Rb2MnBr4 (rubidium manganese bromide) (space group Fmmm, No. 69), +2% uniaxial strain along [001] | DFT (r2SCAN) | a-axis lattice constant 7.501 Å | lattice parameter b 7.504 Å | c-axis length 17.33 Å | theoretical density 3.714 g cm⁻³ | avg. NN distance rNN 2.914 Å | d_min(Br–first shell) 2.653 Å
cyclododecasulfur (S), +3% biaxial strain in the (001) plane | r²SCAN+D3(BJ) | a-axis lattice constant 4.767 Å | lattice parameter b 9.383 Å | theoretical density 1.986 g cm⁻³ | avg. NN distance rNN 2.051 Å | d_min(S–first shell) 2.050 Å | distance from sulfur to the furthest atom in its first coordination sphere 2.054 Å [experiment: S (Pnnm): a = 4.725, b = 9.104, c = 14.532 Å (diffraction, on the paper's own axes); unstrained S (cyclododecasulfur (S12), orthorhombic, Pnnm): density = 2.04 g/cm³ (single crystal)]
In6AlP3As4 (space group R3m, No. 160), at 1 GPa | DFT (r2SCAN) | a-axis lattice constant 3.877 Å | c-axis length 67.88 Å | theoretical density 6.248 g cm⁻³ | avg. NN distance rNN 2.735 Å | d_min(As–first shell) 2.791 Å | distance from arsenic to the furthest atom in its first coordination sphere 2.834 Å
SnFBr (space group P2_1/m, No. 11) | rVV10 | a-axis lattice constant 6.113 Å | lattice parameter b 4.436 Å | c-axis length 6.344 Å | theoretical density 4.627 g cm⁻³ | avg. NN distance rNN 2.471 Å | β (conventional cell) 114.8 °